Calculated properties

AgAlTe$_{2}$ (silver aluminum telluride) (P3m1) | AM05 | cell volume per atom 26 Å^3/atom [lab value: AgAlTe2 (I-42d): volume 29.31 Å³/atom (diffraction)]
Sc3Rh2 (P-3m1) | PET-OMat-S (machine-learned potential) | cell volume per atom 20 Å^3/atom
Cd$_{3}$MgS$_{2}$Se$_{2}$ (R3m) | HSEsol | cell volume per atom 20 Å^3/atom
Bi$_{3}$Zn$_{4}$Ba$_{2}$P (C222), (001) in-plane biaxial strain of -1.5% | PET-MAD-S 1.6 (machine-learned potential) (remark: doubtful: it relaxed to a cell whose proportions differ from the given one's by over 8%) | cell volume per atom 26 Å^3/atom
MgZrTiO5 (Cmc21), at 4 GPa | rigid-ion Morse (force field) | cell volume per atom 12 Å^3/atom
CdZn2SeTe2 (P3m1) | PBEsol+U | cell volume per atom 28 Å^3/atom
Cs2ZnSn (Cmcm) | DFT-PBEsol | cell volume per atom 42 Å^3/atom
double perovskite barium indium tantalate | DFT-r2SCAN | cell volume per atom 14 Å^3/atom